{"compound": "orthorhombic ordered In0.6Al0.4P0.4Sb0.6", "space_group": "Imm2", "method": "LDA", "atomic volume [Å3/atom]": 28.1}
{"compound": "portlandite (CaH2O2)", "method": "PBE+D3(BJ)", "atomic volume [Å3/atom]": 10.6, "lab value": "volume 10.96 Å³/atom (diffraction)"}
{"compound": "TaNb5N6", "space_group": "C2/m", "system": "+2% biaxial strain in the (001) plane", "method": "PBEsol", "atomic volume [Å3/atom]": 10.8}
{"compound": "rhombohedral Cu2Co3Ni3", "space_group": "R-3m", "system": "at 10 GPa", "method": "PET-OMat-S (machine-learned potential)", "atomic volume [Å3/atom]": 10.6}
{"compound": "cubic tin monophosphide", "space_group": "F-43m", "method": "PET-MAD-S 1.6 (machine-learned potential)", "atomic volume [Å3/atom]": 29.7}
{"compound": "tetragonal CrZrN2", "space_group": "P4/mmm", "method": "r2SCAN", "atomic volume [Å3/atom]": 10.9}
{"compound": "CdZnS2", "space_group": "P-4m2", "method": "PBEsol", "atomic volume [Å3/atom]": 21.8}
{"compound": "trigonal ordered AlAs0.5P0.5", "space_group": "P3m1", "method": "PBE", "atomic volume [Å3/atom]": 22.2}
{"compound": "half-Heusler DyPtBi", "system": "-0.5% (001) biaxial strain", "method": "PBE", "atomic volume [Å3/atom]": 25.9}
{"compound": "Pb2HfSnO6", "space_group": "P4mm", "method": "PBE", "atomic volume [Å3/atom]": 14.4}
{"compound": "hexagonal Sc2MoN2O2", "space_group": "P-6m2", "method": "MACE-MPA-0 (machine-learned potential)", "atomic volume [Å3/atom]": 12.6}
{"compound": "bulk Janus 3R-MoSSe", "system": "-1% (0001) biaxial strain", "method": "MACE-MPA-0+D3(BJ) (machine-learned potential)", "atomic volume [Å3/atom]": 18.4}
{"compound": "tetragonal BeCdSi2P4", "space_group": "I-4", "system": "at 16 GPa", "method": "PBEsol", "atomic volume [Å3/atom]": 16.3}
{"compound": "Cd2AsBr", "space_group": "P3m1", "system": "+0.5% biaxial strain in the (0001) plane", "method": "MACE-MPA-0+D3(BJ) (machine-learned potential)", "atomic volume [Å3/atom]": 31.3}
{"compound": "tetragonal RhAgCd4", "space_group": "I4/mmm", "method": "MACE-MPA-0 (machine-learned potential)", "atomic volume [Å3/atom]": 23.2}
{"compound": "Cd3S2Te", "space_group": "P3m1", "method": "LDA", "atomic volume [Å3/atom]": 26.9}
{"compound": "tetragonal Sr2ZrNbO6", "space_group": "P4/mmm", "system": "at 3 GPa", "method": "PBEsol", "atomic volume [Å3/atom]": 13.3}
{"compound": "trigonal LiVOS", "space_group": "P3m1", "method": "PET-OMat-S (machine-learned potential)", "remark": "doubtful: it relaxed to a cell whose proportions differ from the given one's by over 8%", "atomic volume [Å3/atom]": 13.1}
{"compound": "hexagonal HfRhGe", "space_group": "P-62m", "method": "MACE-MPA-0 (machine-learned potential)", "atomic volume [Å3/atom]": 16.6}
{"compound": "hexagonal lithium potassium sulfate", "space_group": "P6_3", "method": "MACE-MPA-0 (machine-learned potential)", "atomic volume [Å3/atom]": 15.0, "lab value": "volume 14.12 Å³/atom (diffraction)"}
{"compound": "Si3N4", "space_group": "P63/m", "system": "at 20 GPa", "method": "PET-MAD-S 1.6 (machine-learned potential)", "atomic volume [Å3/atom]": 9.7, "lab value": "Si3N4 (P63/m) at ambient pressure: volume 10.39 Å³/atom (200 K, diffraction)"}
{"compound": "cubic Pb2SbTaO6", "space_group": "Fm-3m", "method": "PET-MAD-S 1.6 (machine-learned potential)", "atomic volume [Å3/atom]": 14.7}
{"compound": "MnPd6Ni5", "space_group": "P4/mmm", "method": "PET-OMat-S (machine-learned potential)", "atomic volume [Å3/atom]": 13.2}
{"compound": "trigonal Bi2PSe3", "space_group": "P3m1", "method": "PBE+D3(BJ)", "atomic volume [Å3/atom]": 25.7}